crystal; space group; case; experiment; method; remark; result
Br2IRb; R-3m, No. 166; -1.2% uniaxial strain along [0001]; -; DFT (PBEsol); -; mean electron mass 0.86 m_e
AgBiNi3Sb2; Cm, No. 8; -0.75% uniaxial strain along [001]; -; PET-MAD-S 1.6 (machine-learned potential); -; "energy relative to the unstrained cell 0.329 meV/atom; uniaxial stress, positive in tension -0.757 GPa"
Ca2N2Ni; C2/m, No. 12; -1% uniaxial strain along [010]; unstrained Ca2N2Ni (I4/mmm): volume 15.56 Å³/atom (297 K, diffraction); r2SCAN+rVV10; -; volume 14.8 Å³/atom
Bi3La4Te; P2/c, No. 13; -0.5% biaxial strain in the (100) plane; -; MACE-MPA-0 (machine-learned potential); -; volume 36.3 Å³/atom
Ni7V; Fm-3m, No. 225; +1% biaxial strain in the (001) plane; -; DFT (LDA); doubtful; "energy relative to the unstrained cell 1.759 meV/atom; mean in-plane stress, positive in tension 2.684 GPa"
Fe2GaInRu4; P4/mmm, No. 123; -; -; MGGAC; -; net moment 0.89 μB/atom
SnPb2O4; Pmc21; -; -; DFT (r2SCAN); -; volume 18.3 Å³/atom
BrOY; R-3m, No. 166; -; -; r2SCAN+D3(BJ); -; "hole mass (harmonic mean over directions) 2.569 m_e; shear modulus (Hill average) 20.90 GPa; Young's modulus (Hill average) 53.58 GPa; elastic constant C11 126.1 GPa; elastic constant C12 43.42 GPa"
C34H44; P-1, No. 2; -; -; rVV10; doubtful: the cell isn't fully relaxed; mean electron mass 4.32 m_e
CaCd2P2; P-3m1, No. 164; +2% biaxial strain in the (0001) plane, other dimensions held; -; DFT (PBEsol); -; lowest optical phonon at the zone centre (negative if imaginary) 71.61 cm⁻¹
Hf4LaO14Y3; R-3m, No. 166; -1% biaxial strain in the (0001) plane; -; DFT (r2SCAN); -; "energy relative to the unstrained cell 3.226 meV/atom; mean in-plane stress, positive in tension -3.746 GPa"
AlCaIrTi; P4222, No. 93; -; -; PET-OMAD-S (machine-learned potential); -; "transverse speed of sound in a polycrystal 2.036 km/s; elastic Debye temperature 267.4 K"
AgAsSr; P63/mmc, No. 194; -; -; DFT (PBEsol); -; bulk modulus 56 GPa
Ag2HfCl6; R-3; -; -; PET-MAD-S 1.6+D3(BJ) (machine-learned potential); -; "shear modulus (Hill average) 7.42 GPa; Young's modulus (Hill average) 19.90 GPa; elastic constant C11 30.99 GPa; elastic constant C12 17.57 GPa; elastic constant C13 14.01 GPa; elastic constant C33 34.13 GPa"
3R-CCl2Lu2; -; +2% uniaxial strain along [1-100], other dimensions held; -; TASK; doubtful; mean electron mass 0.53 m_e
LaO2; P42/mnm; -; -; DFT (r2SCAN); -; volume 16.4 Å³/atom
Be2N3Sb; Cmc21, No. 36; -; -; MVS; -; calculated band gap 2.61 eV
MgAg2SnS4; P-42m; -; -; SevenNet-l3i5 (machine-learned potential); -; volume 24.6 Å³/atom
CdClO2Sb; C2/m, No. 12; -; -; DFT (PBEsol); -; static permittivity 36.9
2H-AlCuO2; -; +0.5% biaxial strain in the (10-10) plane; -; hybrid DFT (HSE06); -; "calculated smallest direct gap 3.975 eV; energy relative to the unstrained cell 0.669 meV/atom; mean in-plane stress, positive in tension 2.327 GPa"
GdO2; Fm-3m, No. 225; -; -; SevenNet-l3i5 (machine-learned potential); -; energy relative to the C2/m structure 193.5 meV/atom
Hf2ZrN; Cmmm; -; -; DFT (PBEsol); -; volume 17.2 Å³/atom
RbLiHgTe2; I-4m2; on the lattice of CsLiHgTe2; -; DFT (r2SCAN); -; calculated smallest direct gap 1.010 eV
InMnAu2; Fm-3m; -; -; SevenNet-l3i5 (machine-learned potential); -; lowest optical phonon at the zone centre (negative if imaginary) 51.96 cm⁻¹
Cu4MoPt5; P4/mmm, No. 123; +2% biaxial strain in the (001) plane; -; SOGGA; -; calculated band gap 0.00 eV
FNS; P-421c, No. 114; at 1 GPa; FNS (P-421c) at ambient pressure: a = 9.193, c = 4.299 Å (structure refinement); r2SCAN+D3(BJ); doubtful: two programs disagree under rev-vdW-DF2; "lattice constant c 4.043 Å; change in volume -4.622 %"
Ni; Im-3m; -; Ni (bcc, Im-3m): saturation moment per atom 0.52 μB (film, grown on GaAs(100), thickness up to 3.5 nm); BEEF-vdW; -; net moment 0.54 μB/atom
Ba3MgS9Ta2; P-3m1, No. 164; -; -; MACE-MPA-0 (machine-learned potential); -; "shear modulus (Hill average) 29.73 GPa; Young's modulus (Hill average) 75.88 GPa; elastic constant C11 102.1 GPa; elastic constant C12 38.03 GPa; elastic constant C13 34.39 GPa; elastic constant C33 92.04 GPa"
CoNi2Pt; I-4m2, No. 119; -; -; TM; doubtful: it includes the strain energy of another functional's geometry; energy of formation -0.06 eV/atom
ZrV2SnSe8; P-3m1; no spin; -; DFT (LDA); doubtful: it includes the strain energy of another functional's geometry; energy relative to the ferromagnetic start 98.49 meV per V atom
VB; Pnma; -; -; DFT (PBEsol); -; density of states within about 0.2 eV of the Fermi level 0.266 states/eV per atom
CsH2O8P2Sc; P21/c, No. 14; +1.5% uniaxial strain along [100]; unstrained CsH2O8P2Sc (P21/c): volume 12.88 Å³/atom (295 K, diffraction); r2SCAN+D3(BJ); -; volume 12.8 Å³/atom